Computed values

## K4CuAgP2 (#12), +0.5% (100) biaxial strain
DFT (PBEsol) results
lattice parameter a: 7.464 Å
cell parameter along the b axis: 9.806 Å
unit-cell parameter c: 5.794 Å
ρ_calc: 3.053 g/cc
mean nearest-neighbour distance: 2.802 Å
shortest K nearest-neighbour distance: 3.323 Å

## TiN (titanium mononitride), +1.5% (001) biaxial strain
optB88-vdW results
volume: 9.8 Å³/atom
measured: unstrained TiN (Fm-3m): volume = 9.51 Å³/atom (diffraction)

## NaAgH2O2 (#28), +1.2% (010) biaxial strain
DFT (PBEsol) results
conduction-band effective mass: 0.64 m_e

## rock-salt potassium fluoride, uniaxial strain ε = +1.5% along [111]
HSE06@PBE results
computed energy band gap: 8.36 eV
measured: unstrained KF (Fm-3m): band gap = 10.8 eV

## NbSiC2 (#186)
optB88-vdW results
lowest optical-branch frequency at the BZ center (negative for an imaginary mode): 81.81 cm^-1

## InBi (indium bismuthide) (#123)
PET-OMAD-S (machine-learned potential) results
volume: 28.4 Å³/atom
measured: InBi (P4/nmm): volume = 29.88 Å³/atom (diffraction)

## NiAu2InSn (#156)
LDA (VWN) results
density of states within about 0.2 eV of the Fermi energy: 0.431 states/eV per atom

## Ge2Si (P3m1)
DFT (PBE) results
lattice parameter a: 3.995 Å
unit-cell parameter c: 9.776 Å
ρ_calc: 4.260 g/cc
mean nearest-neighbour distance: 2.432 Å

## Ni2Cr2O7 (C2/m)
PBE+U results
volume: 12.0 Å³/atom

## Cs2CrCl4 (cesium tetrachlorochromate(II)) (#139), +2% (001) biaxial strain
SevenNet-l3i5 (machine-learned potential) results
E(ε) − E(0): 2.619 meV per atom
average in-plane stress (tensile positive): 0.637 GPa

## Zn2NCl (#156)
PBE+D3(BJ) results
remark: doubtful: the gap is so narrow that the bands may be crossed or inverted
computed E_g^dir: 0.017 eV
measured: Zn2NCl (Pna21): band gap = 3.21 eV

## HfWTi2O8 (#44), uniaxial strain ε = -2.4% along [010]
WC results
highest spin magnetic moment among all atomic sites: 0.953 Bohr magnetons

## ordered Ge0.5Si0.5O2 (#5), uniaxial strain ε = -1% along [001]
DFT (PBEsol) results
longest Si–neighbour distance in the first coordination sphere: 1.629 Å

## BiSbSe3, sheet, biaxial strain ε_∥ = +2.4%
DFT-LDA results
remark: doubtful
VBM depth below vacuum: 6.05 eV

## Sc5GaN6 (#12)
r2SCAN meta-GGA results
conduction-band effective mass: 0.28 m_e

## ordered CdS0.25Te0.75 (#115)
DFT (PBE) results
directional harmonic mean hole mass ⟨1/m_h*⟩⁻¹: 0.145 m_e

## PbCd2S3 (#44)
DFT (PBE) results
remark: doubtful
directional harmonic mean hole mass ⟨1/m_h*⟩⁻¹: 1.327 m_e

## Si3C2Ge (P63mc)
DFT (PBEsol) results
enthalpy of formation: 0.19 eV/atom

## WMoC (#156), uniaxial strain ε = -3% along [1-100]
PET-OMat-S (machine-learned potential) results
E(ε) − E(0): 14.04 meV per atom
longitudinal stress in uniaxial tension (+) or compression (−): -11.68 GPa

## marcasite-type ruthenium diantimonide, -2.4% (001) biaxial strain
DFT (PBE) results
volume: 21.1 Å³/atom
measured: unstrained RuSb2 (Pnnm): volume = 21.05 Å³/atom (diffraction)

## ordered Ge0.25Si0.75 (#160), +1.5% (0001) biaxial strain
SevenNet-l3i5 (machine-learned potential) results
lowest optical-branch frequency at the BZ center (negative for an imaginary mode): 113.1 cm^-1

## WMo3N2 (Imm2), -0.8% biaxial strain in the (100) plane
DFT (PBE) results
longest N–neighbour distance in the first coordination sphere: 2.134 Å
out-of-plane strain ε_⊥ for the (100) orientation: 0.432 %

## Cu3Se2 (#35), -1.2% (001) biaxial strain
r2SCAN meta-GGA results
volume: 17.2 Å³/atom
measured: unstrained Cu3Se2 (P-421m): volume = 17.56 Å³/atom (diffraction)

## WTiSe2Te2 (#156)
DFT (PBE) results
density of states within about 0.2 eV of the Fermi energy: 0.380 states/eV per atom

## Zr4Mo2BN (P-3m1)
PET-MAD-S 1.6 (machine-learned potential) results
lowest optical-branch frequency at the BZ center (negative for an imaginary mode): -35.27 cm^-1

## PbGe7 (#25)
GFN1-xTB (tight binding) results
volume: 26.1 Å³/atom

## YAlO3 (yttrium orthoaluminate) (#155), +2.4% uniaxial deformation along [1-100], cell otherwise fixed
WC results
conduction-band effective mass: 0.45 m_e

## ordered AlP0.6As0.4 (#160)
GFN1-xTB (tight binding) results
volume: 21.5 Å³/atom

## 8H-zinc sulphide (#186), +4.5% uniaxial deformation along [0001], cell otherwise fixed
Stillinger-Weber (force field) results
E(ε) − E(0): 12.71 meV per atom
longitudinal stress in uniaxial tension (+) or compression (−): 4.800 GPa

## ordered Hf0.5Zr0.5O2 (#115)
DFT-LDA results
enthalpy of formation: -3.87 eV/atom

## TiNbCu3 (I4mm)
DFT-LDA results
remark: doubtful: it includes the strain energy of another functional's geometry
enthalpy of formation: 0.04 eV/atom

## ordered Sr0.5Ca0.5ZrO3 (#65)
MACE-MPA-0 (machine-learned potential) results
enthalpy of formation: -3.35 eV/atom